First-principles data

Formula	Space group	System	measured	Theory	Remark	Result
In6Al2N3As5	R3m	-	-	DFT (PBEsol)	-	DOS within ~0.4 eV of EF 0.116 states/eV per atom
C4H6N6O3	C2/c, #15	+1.2% equibiaxial strain in (001)	-	HSE06+D3	-	computed smallest direct gap 3.551 eV
Sr2CN2F2	P-3m1, #164	-	-	HSE06 hybrid DFT	-	V/N 17.0 Å³ per atom
PNO2F6	C2/m, #12	-1% equibiaxial strain in (001)	-	HSE06+D3	-	V/N 12.0 Å³ per atom
PtRuW2	P4/mmm, #123	-	-	WC	-	⟨vF⟩ 6.193 10⁵ m/s
WMoNbSSe5	Cm, #8	-	-	GFN1-xTB (tight binding)	doubtful: the average over energy may be far from the value at the Fermi level itself, and can even change the other way	DOS within ~0.2 eV of EF 0.658 states/eV per atom
TiZrPb2O6	Pmm2, #25	-	-	DFT (PBEsol)	-	ΔEf -2.48 eV per atom
Co2B	I4/mcm, #140	at 7.5 gigapascals	Co2B (I4/mcm) at ambient pressure: volume = 8.85 Å³/atom (diffraction)	HSE12s	doubtful: it relaxed to a cell whose proportions differ from the given one's by over 8%	V/N 9.2 Å³ per atom
PdMoWV	P4mm, #99	P4mm-ordered, unlike-pair fraction 43%	-	DFT (PBEsol)	-	computed energy gap 0.00 eV
TiGe	Cmmm, #65	constrained to the TiSi lattice	-	r2SCAN meta-GGA	-	computed energy gap 0.00 eV
PI5	P4/nmm, #129	at 4 gigapascals	-	r2SCAN+D4	-	computed energy gap 0.00 eV
GaNiW6	Pm-3, #200	+1.2% equibiaxial strain in (110)	-	r2SCAN meta-GGA	-	DOS within ~0.2 eV of EF 0.540 states/eV per atom; strain energy per atom 6.287 meV/atom; avg. in-plane stress (+ = tension) 5.549 GPa
Hf2BiNaO6	C2/m, #12	constrained to the NaBiTi2O6 lattice	-	DFT (PBEsol)	-	direction-averaged hole mass mh (harmonic mean) 2.060 m_0
CrCoPt6	P4mm	-	-	PET-OMat-S (machine-learned potential)	-	bulk modulus K 200 GPa
Mn3Si	Pm-3n, #223	-	Mn3Si (DO3, Fm-3m): ordered moment = 1.7 μB (for Mn, B site, neutron diffraction)	HISS	-	DOS within ~0.2 eV of EF 0.326 states/eV per atom; spin polarization near the Fermi level 30.42 %; largest local spin magnetic moment μ_spin 4.208 μB
InScB2N4	P3m1	on the lattice of InAlB2N4	-	HSE06 hybrid DFT	-	avg. NN distance rNN 1.682 angstrom; average distance from the Sc site to its 4 nearest neighbors 1.930 angstrom